First-principles data

According to r²SCAN, YScO3 in R3c has a max. Γ phonon freq. (computed cell) of 649.1 cm⁻¹.

At the PBEsol level, Mg6TeS5 in P31m shows a calculated bandgap of 2.9 eV.

At the HSE06 level, Cu₂TlAlTe₄ in #121 shows a calculated bandgap of 0.4 eV.

According to r²SCAN, Nb₂Fe₃Sn₂ in #160 has an electron effective mass of 0.39 m₀.

According to PBEsol, GeSi₂ in #70 has an average volume per atom of 16 A^3/atom.

According to HSE12, Ac₂SeSBr₂ in #115 ((001) in-plane biaxial strain of +1.5%) has a calculated E_g (direct) of 4.434 eV.

According to PBEsol, In₄Al₃As₂Sb₅ in #160 (+3% strain along the [0001] axis, no transverse cell relaxation) (remark: without LO-TO splitting) has a maximum zone-center phonon frequency (no LO-TO splitting) of 327 cm⁻¹.

At the PBEsol level, FrBr₂ in #12 shows a bulk elastic modulus of 8 GPa.

According to PBEsol, CdPO₂Cl in #11 has a formation energy of -1.3 eV atom⁻¹.

At the PBEsol level, CsRb₃Sr₂Ca₂As₄ in #42 shows an average volume per atom of 37 A^3/atom.

According to PET-OMAD-S (machine-learned potential), Pd₉Al₂Sn in #164 has a formation energy of -0.6 eV atom⁻¹.

According to r²SCAN, Mo2Co in I4/mcm (on the lattice of Ta2Co) has a ⟨d_NN⟩ of 2.568 Å and an average of the 15 shortest interatomic distances from the Mo site of 2.969 Å.

According to HISS, CaSnO₃ in #12 has a calculated E_g (direct) of 4.942 eV.

At the AM05 level, Mn₄Pd₃Ni in #123 (remark: doubtful: it includes the strain energy of another functional's geometry) shows a formation energy of 0.0 eV atom⁻¹.

According to MACE-MPA-0 (machine-learned potential), MgRuAs in P4/nmm has a VRH shear modulus G of 45.71 GPa, a VRH Young's modulus of 119.2 GPa, an elastic constant C11 of 168.5 GPa, an elastic constant C12 of 67.19 GPa, an elastic constant C13 of 67.47 GPa and an elastic constant C33 of 171.2 GPa.

According to r²SCAN, MgCd₃Zn₃Se₇ in #160 has an electron effective mass of 0.13 m₀.

According to r²SCAN, bct Si in #139 has a cell parameter a of 6.649 Å, a unit-cell parameter c of 3.842 Å, a crystal density of 2.197 g/cc, a ⟨d_NN⟩ of 2.342 Å, a min. Si–1NN distance of 2.342 Å and a maximum distance from Si to its first-shell neighbors of 2.378 Å. In the lab, Si (phase not stated) shows a density of 2.33 g/cm³ (77 K).

At the r²SCAN level, Cd₄HgTe₅ in #160 shows a cell parameter a of 4.642 Å, a unit-cell parameter c of 56.77 Å, a crystal density of 6.059 g/cc and a ⟨d_NN⟩ of 2.840 Å.

According to HSE06, MgCdB₄C₄ in #10 has a hole effective mass (harmonic mean over directions) of 0.550 m₀.

At the PBE0 level, Cu2ZnSiO4 in C2/m shows a calculated bandgap of 3.3 eV.

According to r²SCAN, Al₃B₂As₅ in #44 ((100) in-plane biaxial strain of -1.5%) (remark: without LO-TO splitting) has a maximum zone-center phonon frequency (no LO-TO splitting) of 626 cm⁻¹.

At the PBEsol level, Sn6Si3Ge in R3m (at 1.5 GPa) shows a calculated bandgap of 0.0 eV.

According to r²SCAN, MgHfZnGa in #47 has a frequency of the lowest Γ-point optical mode (negative values denote imaginary frequencies) of 118.4 cm⁻¹.

According to LDA, Ca3PbS4 in P4/mmm (at 8 GPa) has a calculated E_g (direct) of 0.776 eV.

According to r²SCAN, PdAgO₂ in #47 ((001) in-plane biaxial strain of +2%) has a frequency of the lowest Γ-point optical mode (negative values denote imaginary frequencies) of 115.2 cm⁻¹.

According to r²SCAN, RuZn₆ in #225 has an average volume per atom of 15 A^3/atom.

According to r²SCAN, 4H-ZnS (pressurized to 2.5 GPa) has an average volume per atom of 19 A^3/atom. In experiments on ZnS (4-layer polytype, P63mc) at ambient pressure, the volume is 19.81 Å³/atom (diffraction).

At the PET-OMAD-S (machine-learned potential) level, Ti₃Mo₂Si₃C₈ in #156 shows a frequency of the lowest Γ-point optical mode (negative values denote imaginary frequencies) of 37.89 cm⁻¹.

According to SevenNet-0 (machine-learned potential), Zn5S2SeTe2 in Cm (-1% biaxial strain in the (001) plane) (remark: without LO-TO splitting) has a maximum zone-center phonon frequency (no LO-TO splitting) of 255 cm⁻¹.

At the r²SCANh level, LuAlO₃ in #167 shows a calculated bandgap of 6.9 eV.

At the r²SCAN+SOC level, LaAg2Al2 in I4/mmm (-1.5% biaxial strain in the (110) plane) shows a calculated bandgap of 0.0 eV.

According to rVV10, YLu2F3Br6 in C2/m (+1% uniaxial strain along [001], other dimensions held) (remark: without LO-TO splitting) has a maximum zone-center phonon frequency (no LO-TO splitting) of 501 cm⁻¹.